Simulation summary

Task: estimate the GGA-PBE result for a lanthanum orthotantalate(010) slab [Cmc2$_{1}$, orthorhombic] (7.5 Å thin film).
Answer: ionisation energy 6.33 eV

Task: estimate the PBEsol+U result for a neutral zirconium-on-hafnium antisite defect (ZrHf) in Hf$_{2}$ZrTiO$_{8}$ [I-42m, tetragonal] (24-atom supercell).
Answer: computed maximum bandgap in the neighbourhood of the Fermi energy 3.638 eV and computed energy gap between occupied and unoccupied states 3.638 eV

Task: estimate the LDA result for arsenic substituting for sulfur (AsS) in WSSe [P-6m2, hexagonal] (1 of 8 replaced).
Answer: computed maximum bandgap in the neighbourhood of the Fermi energy 0.658 eV and computed energy gap between occupied and unoccupied states 0.000 eV
In the lab, WSSe (P3m1) shows an optical gap of 1.84 eV (film, 1 layer, photoluminescence band centre).

Q: What does r2SCAN+D3(BJ) give for Ga$_{2}$AsCl [Pmn2$_{1}$, orthorhombic] (remark: doubtful: it includes the strain energy of another functional's geometry)?
A: The formation enthalpy is -0.51 eV per atom.

Task: estimate the PET-OMAD-S (machine-learned potential) result for a neutral H interstitial in In6Al [C2/m] (35-atom cell, Al-rich).
Answer: formation energy E$_{f}$ 0.90 eV

Task: estimate the LDA result for ordered In$_{0.4}$Al$_{0.6}$As [C2, monoclinic].
Answer: formation enthalpy -0.39 eV per atom

Task: estimate the MACE-MPA-0+D3(BJ) (machine-learned potential) result for Cu$_{2}$GaAlO$_{4}$ [Pnnm, orthorhombic].
Answer: bulk modulus B 160 GPa

Q: What does PET-OMat-S+D3(BJ) (machine-learned potential) give for WMoSe2Te2 [Pm]?
A: The lowest optical-branch frequency at the BZ center (negative for an imaginary mode) is 87.79 1/cm.